V6CrMo3Al2 in I4mm was studied in SevenNet-l3i5 (machine-learned potential), where its volume equals 14 A^3/atom.
LaIrAl3 in I4mm was studied in r2SCAN, where its volume equals 20 A^3/atom.
V5Cr3 in P4/mmm was studied in PBEsol, where its volume equals 12 A^3/atom.
Cd2HgO3 in R-3m was studied in SevenNet-l3i5 (machine-learned potential), where its volume equals 16 A^3/atom.
Within PBEsol, Ga7N3As4 in R3 is found to have a volume of 17 A^3/atom.
Within PBEsol, RhCoP in P4/nmm is found to have a volume of 12 A^3/atom.
Within GFN1-xTB (tight binding), Ge3Sn4Si in I-42m is found to have a volume of 28 A^3/atom.
Au2Cu8Si in C2/m was studied in r2SCAN, where its volume equals 13 A^3/atom.
AgS2TaO7 in Cmcm was studied in MACE-MPA-0+D3(BJ) (machine-learned potential), where its volume equals 14 A^3/atom.
Within PBEsol, Au4Li3 in Immm is found to have a volume of 15 A^3/atom.
YScIn2N4 in P4mm was studied in r2SCAN, where its volume equals 13 A^3/atom.
Ru2CoCu in P-6m2 was studied in PET-OMat-S (machine-learned potential), where its volume equals 13 A^3/atom.
AuAsO4 in I-4 was studied in r2SCAN, where its volume equals 14 A^3/atom.
PdGeSe4 in P2/m was studied in rVV10, where its volume equals 23 A^3/atom.
Hf4Ir3RhCo4Ga4 in P-43m was studied in PET-OMat-S (machine-learned potential), where its volume equals 15 A^3/atom.
Measurements on WS2 (P63/mmc) find a volume of 17.68 Å³/atom (diffraction). Within r2SCAN+D3(BJ), 2H-tungsten disulphide in P6_3/mmc is found to have a volume of 18 A^3/atom.